| formula | space group | system | method | V/N [Å³ per atom] | lab value |
|---|---|---|---|---|---|
| L12 Ir₃Ti | - | P = 2 GPa | HSE12 | 14.0 | Ir3Ti (Pm-3m) at ambient pressure: volume = 14.21 Å³/atom (diffraction) |
| Pb₅SrS₆ | C2/m, no. 12 | - | r²SCAN0 | 26.6 | - |